DFT results

compound	symmetry	case	theory	remark	result	lab value
NbZr5N5	C2/m	-	LDA	-	electronic density of states near the Fermi level (within about 0.4 eV) 0.434 states/eV per atom	-
SrCoCdGa2	P4/mmm	on the lattice of SrCoZnGa2	r2SCAN	doubtful: the cells may be in different spin or electronic states, so their differences needn't come from the stated change	R(589 nm) 49.50 %; refractive index n (λ = 589 nm) 4.249; absorption index k at 589 nm 2.471; refractive index n (λ = 193 nm) 1.162; absorption index k at 193 nm 1.949	-
TlCuBrI	P3m1	-	PBEsol	-	lowest q = 0 optical phonon frequency ν_opt (minus sign if imaginary) 19.37 cm⁻¹	-
Co2FeSi	P4_2/mmc	-	BEEF-vdW	-	formation energy per atom -0.30 eV atom⁻¹	Co2FeSi (Fm-3m): formation enthalpy -154 kJ/mol (powder, 298 K, high-temperature direct synthesis calorimetry)
BeCo2Si	P4/mmm	-	LDA	-	calculated E_gap 0.00 eV	-
ordered Zr3Hg0.5Zn0.5	Pm-3	-	PBEsol	-	formation energy per atom -0.21 eV atom⁻¹	-
Ru2FeNiAl4	P4mm	-	PET-OMat-S (machine-learned potential)	-	second-order elastic constant C44 115.0 GPa; polycrystalline Poisson's ratio ν (Hill average) 0.272; longitudinal sound speed in the polycrystalline material 6.536 km s⁻¹; transverse acoustic velocity v_T in polycrystalline form 3.660 km s⁻¹; elastic Debye temperature θ_D 518.5 K	-
Fe3Pt	Pm-3n	spins parallel	BEEF-vdW	-	electronic density of states near the Fermi level (within about 0.2 eV) 0.832 states/eV per atom; spin polarization P close to the Fermi level -68.12 %; largest atomic spin magnetic moment 2.806 μ_B	Fe3Pt (Pm-3m): ordered moment 2.7 μB (for Fe)
InYPo2	R-3m	-	HSE06	doubtful: it includes the strain energy of another functional's geometry	formation energy per atom -0.93 eV atom⁻¹	-
rhombohedral perovskite BiAlO3	-	-1.2% axial strain in the [11-20] direction	LDA	-	calculated E_gap 2.88 eV	-
Pd3Ag2Sb	Cmmm	-	LDA	-	calculated E_gap 0.00 eV	-
Mg3Pd4Al2	P-3m1	-	r2SCAN	-	electronic density of states near the Fermi level (within about 0.2 eV) 0.335 states/eV per atom	-
C18H18Cl2N2O2	P-1	-3% biaxial strain in the (010) plane	r2SCAN+rVV10	-	hole effective mass (harmonic mean over directions) 2.946 m_e; E_strain 1.259 meV per atom; average in-plane stress (tensile positive) -0.791 GPa	-
CuInSe2	C2/m	P2/m-type order, 50% pairs of dissimilar atoms	vdW-DF-C09	doubtful: it includes the strain energy of another functional's geometry	energy per atom referenced to the R-3m atomic arrangement -0.020 meV per atom	-
ZnY2GeN4	I-42m	-	PBEsol	-	lattice parameter a 4.947 Å; c lattice constant 9.496 Å; ρ_calc 5.315 g cm⁻³; mean NN distance 2.014 Å	-
karrooite (MgTi2O5)	Cmcm	+3.6% shear strain between [010] and [100]	PBEsol	doubtful	electron band mass 1.77 m_e	-